Q: What does r²SCAN+rVV10 give for NbPt₂SSe₅ (P3m1)?
A: The minimum optical phonon frequency ω_min at the Γ point (imaginary modes negative) is 20.85 cm-1.

Task: estimate the SevenNet-l3i5 (machine-learned potential) result for Rb₂MnGeS₄ (I4̄2m) (on the lattice of Rb2MnSnS4).
Answer: largest normal-mode wavenumber at the simulation cell's Brillouin-zone center 361.8 cm-1

Task: estimate the PBE0 result for Li₂BaP₂ (I4/mmm).
Answer: theoretical band gap Eg 1.5 eV

Task: estimate the r2SCAN meta-GGA result for orthorhombic tungsten monophosphide (+1% uniaxial strain along [100]).
Answer: mean atomic volume 15 Å³ per atom
Experiment gives unstrained WP (Pnma) a volume of 14.39 Å³/atom (diffraction).

Q: What does HSE06 hybrid DFT give for Zr4InAl (P-6m2) (remark: without LO-TO splitting)?
A: The maximum zone-center phonon frequency (no LO-TO splitting) is 279 cm-1.

Task: estimate the r2SCAN meta-GGA result for Cs₂MoF₅ (P4/mmm) (-1.5% biaxial strain in the (001) plane) (remark: not the ground state).
Answer: largest atomic spin magnetic moment 1.939 Bohr magnetons, strain energy per atom 1.222 meV atom⁻¹ and half-trace of the in-plane stress tensor (compression negative) -0.581 GPa

Q: What does r²SCAN+D4 give for TlSiS₃ (P3̄1m) (+0.5% biaxial strain in the (0001) plane)?
A: The strain energy per atom is 0.415 meV atom⁻¹ and the half-trace of the in-plane stress tensor (compression negative) is 0.652 GPa.

Q: What does r2SCAN meta-GGA give for SnGe (P6₃mc) (-1% uniaxial strain along [0001])?
A: The mean atomic volume is 29 Å³ per atom.

Q: What does DD-r²SCANH give for NaGaGeO4 (I-4)?
A: The theoretical Eg^dir is 7.376 eV.

Task: estimate the r2SCAN meta-GGA result for Ca₃SSe₂ (P3̄m1) (at 0.5 GPa).
Answer: minimum optical phonon frequency ω_min at the Γ point (imaginary modes negative) 100.6 cm-1, lattice thermal conductivity (κxx + κyy + κzz)/3 at room temperature 9.424 W/m·K, in-plane (⊥ c) lattice thermal conductivity at room temperature 9.849 W/m·K, c-axis κ_lat at room temperature 8.574 W/m·K and isotopically pure lattice thermal conductivity κ_pure at room temperature, averaged over x, y and z 10.01 W/m·K

Q: What does DFT (PBEsol) give for Cs₃AuI₂ (I4/mmm)?
A: The enthalpy of formation is -1.2 eV/atom.

Q: What does PET-OMat-S+D3(BJ) (machine-learned potential) give for ScSbO4 (Cmmm) (+0.8% uniaxial strain along [010])?
A: The lattice thermal conductivity (κxx + κyy + κzz)/3 at room temperature is 27.63 W/m·K and the isotopically pure lattice thermal conductivity κ_pure at room temperature, averaged over x, y and z is 27.78 W/m·K.

Q: What does optPBE-vdW give for Hf₃Te₂ (I4/mmm)?
A: The enthalpy of formation is -0.6 eV/atom.

Q: What does PBEsol+SOC give for CaLaPrZn (I4/mmm)?
A: The theoretical band gap Eg is 0.0 eV.

Task: estimate the r2SCAN meta-GGA result for Li₂RaSiSe₄ (I4̄2m).
Answer: enthalpy of formation -1.4 eV/atom

Task: estimate the PET-OMAD-S (machine-learned potential) result for Ta₄Pt (Fmmm).
Answer: arithmetic mean of the Voigt and Reuss shear moduli 58.97 GPa, VRH-averaged elastic modulus E 161.4 GPa, Voigt-Reuss-Hill Poisson ratio ν_VRH 0.368, polycrystalline longitudinal sound velocity 3.977 km s⁻¹, S-wave velocity of the polycrystalline material 1.815 km s⁻¹ and Debye characteristic temperature from elastic data 236.7 K

Task: estimate the DFT-LDA result for MgSn₂Bi₂ (Cmc2₁) (on the lattice of MgSn2Sb2).
Answer: theoretical band gap Eg 0.0 eV

Task: estimate the r2SCAN meta-GGA result for MgWRh₂ (P4/mmm) (+4.5% biaxial strain in the (100) plane, other dimensions held).
Answer: minimum optical phonon frequency ω_min at the Γ point (imaginary modes negative) 108.7 cm-1

Task: estimate the DFT (PBEsol) result for AlB₂P₂As (I4̄m2) (-1.5% biaxial strain in the (100) plane).
Answer: minimum optical phonon frequency ω_min at the Γ point (imaginary modes negative) 136.8 cm-1, lattice thermal conductivity (κxx + κyy + κzz)/3 at room temperature 117.9 W/m·K, in-plane (⊥ c) lattice thermal conductivity at room temperature 140.7 W/m·K and isotopically pure lattice thermal conductivity κ_pure at room temperature, averaged over x, y and z 120.2 W/m·K

Q: What does optPBE-vdW give for AuCu₂PS₄ (I4̄2m)?
A: The enthalpy of formation is -0.3 eV/atom.

Q: What does HSE06 hybrid DFT give for SrAlF₆ (Fm3̄m) (+3.6% biaxial strain in the (001) plane)?
A: The theoretical band gap Eg is 0.0 eV.

Task: estimate the r2SCAN meta-GGA result for Mg₂La₂Pd (I4/mmm) (-1.5% biaxial strain in the (001) plane).
Answer: density of electronic states g(E) within roughly 0.2 eV on either side of the Fermi level 0.774 states/eV per atom and half-trace of the in-plane stress tensor (compression negative) -0.885 GPa

Task: estimate the r2SCAN meta-GGA result for CaZrIr (P4/nmm).
Answer: enthalpy of formation -0.6 eV/atom

Q: What does SevenNet-0 (machine-learned potential) give for Y₂HfInN (P4/mmm)?
A: The minimum optical phonon frequency ω_min at the Γ point (imaginary modes negative) is 40.28 cm-1.